DFT results

Formula, Space group, System, Functional, Remark, Result, expt.
Zr3N2, R-3m, -, PBE, -, volume 14.6 Å³ per atom, -
HfSiC2, P6_3mc, +1.6% biaxial strain in the (0001) plane, PET-MAD-S 1.6 (machine-learned potential), -, volume 13.4 Å³ per atom, -
Ge6SeTe5, Cm, +1% biaxial strain in the (001) plane, SCAN, -, volume 26.5 Å³ per atom, -
HfVO4, Pmmn, at 8 GPa, PBEsol, -, lattice constant a 3.385 Å; lattice constant b 3.435 Å; lattice constant c 9.900 Å; density 8.464 g/cm³; mean distance to the nearest neighbour 1.965 Å; mean distance from the V site to its 4 nearest neighbours 1.930 Å, -
PbZrO3, Amm2, -, SevenNet-l3i5 (machine-learned potential), -, energy relative to the Pm-3m structure -50.18 meV/atom, -
TiNbPt4Al2, P4/mmm, -, AM05, -, density of states within about 0.2 eV of the Fermi level 0.768 states/eV per atom, -
TiTaWMo, Cmm2, -0.8% biaxial strain in the (010) plane, EAM (force field), -, volume 16.5 Å³ per atom, -
BaTi2FeF11, I4/m, -, r2SCAN, -, largest spin moment on one atom 3.720 μB, -
corundum-type Ti2O3, R-3c, +3% biaxial strain in the (0001) plane, PET-OMat-S (machine-learned potential), -, "energy relative to the unstrained cell 13.63 meV/atom; mean in-plane stress, positive in tension 6.829 GPa", -
WTiO4, Cmmm, -, PET-OMAD-S (machine-learned potential), -, volume 10.7 Å³ per atom, -
HfNb3N4, Imm2, -, r2SCAN, -, energy of formation -1.49 eV per atom, -
Ga4InN5, R-3m, +0.5% biaxial strain in the (0001) plane, GFN1-xTB (tight binding), -, "energy relative to the unstrained cell 0.420 meV/atom; mean in-plane stress, positive in tension 1.119 GPa", -
CuVOTe, P4/nmm, -1% biaxial strain in the (001) plane, PBEsol, -, net moment 0.52 μB per atom, -
ZnSn2O5, Cmcm, -, PBE, -, volume 13.7 Å³ per atom, -
Hf2ZrVN4, Cmmm, -, PBEsol, -, density 10.61 g/cm³; mean distance to the nearest neighbour 2.191 Å; lattice constant a 6.228 Å; lattice constant b 8.857 Å; lattice constant c 3.150 Å; mean distance from the V site to its 6 nearest neighbours 2.168 Å, -
H4NF, P6_3mc, -, LDA, -, static permittivity 3.8, -
Cu, Fm-3m, -, r2SCAN, -, elastic constant C44 89.70 GPa; Poisson's ratio (Hill average) 0.342; longitudinal speed of sound in a polycrystal 5.073 km/s; transverse speed of sound in a polycrystal 2.486 km/s; elastic Debye temperature 368.4 K, "C44 = 75.6 GPa (single crystal, 293 K, adiabatic), Poisson's ratio = 0.35 (298 K), longitudinal speed of sound = 4620 m/s (mode not stated in source), transverse speed of sound = 2325 m/s (fcc), Debye temperature = 342 K (value at absolute zero)"
Zn6SnPbO2, Fm-3m, -, r2SCAN, -, density of states within about 0.2 eV of the Fermi level 0.290 states/eV per atom, -
Pb3TiZr2O9, Cmmm, at 12 GPa, PBEsol, -, volume 12.7 Å³ per atom, -
ZrMoC2, P4/mmm, -, LDA, doubtful: it includes the strain energy of another functional's geometry, energy of formation -0.42 eV per atom, -
MoVSn2Se8, Pm, -, LDA, -, density of states within about 0.4 eV of the Fermi level 0.417 states/eV per atom, -
Na2AlBC2, P-6m2, at 2 GPa, PET-MAD-S 1.6 (machine-learned potential), without LO-TO splitting, top optical phonon 1007 cm⁻¹, -
TiPt2CoSi4, Pm, -, r2SCAN, -, calculated band gap 0.00 eV, -
Ba2ZrTiO6, P4/mmm, +1% biaxial strain in the (100) plane, PBE+U, doubtful, mean electron mass 0.80 electron masses, -
low quartz (SiO2), -, -, non-SCC DFTB (tight binding), -, energy relative to the I4/mmm structure -20.28 meV/atom, -
NaLiPdH4, I-4m2, -, PBE, doubtful, hole mass (harmonic mean over directions) 1.581 m_e, -
Cs2NiO2, I4/mmm, -0.8% biaxial strain in the (001) plane, SevenNet-l3i5+D3(BJ) (machine-learned potential), -, volume 26.1 Å³ per atom, -
TlCuMnO2, Pnma, -, PBE+U, -, largest spin moment on one atom 4.310 μB, -
TiCo, Pm-3m, -, EAM (force field), -, volume 14.2 Å³ per atom, -
Al5P3As2, R3m, on the lattice of Ga5P3As2, vdW-DF-C09, -, hole mass (harmonic mean over directions) 0.353 m_e, -
GeSb2SeTe3, -, "two-dimensional structure, +2% uniaxial strain along a shortest lattice vector, other dimensions held", PBE, -, mean electron mass 0.11 electron masses, -
RbZn2Al2, I4/mmm, -, PBEsol, -, energy of formation 0.20 eV per atom, -